First-principles data

r²SCAN+rVV10 predicts that Ti2WIn (P4/mmm) has a calculated bandgap of 0.00 eV.

r²SCAN+rVV10 gives K6OTe2 (Fm-3m) a B0 of 15 GPa.

r2SCAN predicts that Be8Sn8SbAs12P3(10-1) (C2) has an E_vac − E_VBM of 4.89 eV.

r²SCAN+rVV10 predicts that Ca4NiGa3 (Pmm2) has a formation energy per atom of -0.41 eV atom⁻¹.

r2SCAN predicts that the (130) surface of BaMg2Ga2N4 (P4/m) has a surface energy γ of 1.10 J m-2.

r2SCAN gives Sc2Ti2N3(31-1) (C2/m) a work function φ of 3.05 eV.

r2SCAN predicts that Nb2C (P-3m1) has a shear modulus G of 100 GPa and a Young's modulus of 262 GPa.

r2SCAN gives τ-boride Ni20AlB14 a formation energy per atom of -0.28 eV atom⁻¹.

r²SCAN+rVV10 predicts that Al2BiSb(110) (I-42d) has an E_vac − E_VBM of 4.79 eV.

r2SCAN gives CaBeO2 (I-42d) a D_calc of 3.33 g cm⁻³, an E_compound − E_competing phases of 187 meV per atom and a crystal binding energy relative to isolated atoms of 5.80 eV atom⁻¹.

r2SCAN predicts that Cd4ZnSe5 (I-4) has a V/N of 27.4 Å³ per atom.

r2SCAN gives Hf2FeSi2 (C2/m) a highest magnetic moment on any atom of 1.52 μ_B, a magnetisation μ0M of 0.00 T, an absolute spin polarisation at the Fermi level of 0.00 % and a magnetic energy difference ΔE = E_other − EFM (lowest-energy other order) of -67 meV per magnetic atom.

r²SCAN+DMFT at 600 K with a fixed double counting, paramagnetic gives Mn4Fe3Al2 (P-1) (double counting: fixed, kelvin: 600) a gap in the paramagnetic DMFT spectral function of 0.0 eV, a maximum persistent local magnetic moment along one axis in the paramagnetic state (DMFT) of 2.59 μ_B and a largest equal-time local moment along one axis in DMFT of 3.07 μ_B.

r2SCAN gives chalcopyrite CdSiAs2 (I-42d) a B0 of 69 GPa.

a hybrid's calculation of manganese's light (HSE06 ΔSCF on r²SCAN+U's structure, scaled to measurement) predicts that Ca(SCN)2 (C2/c) has an Eem(Mn²⁺) of 1.73 eV.

r2SCAN gives Fe5Co4 (I4/mmm) a V/N of 11.5 Å³ per atom.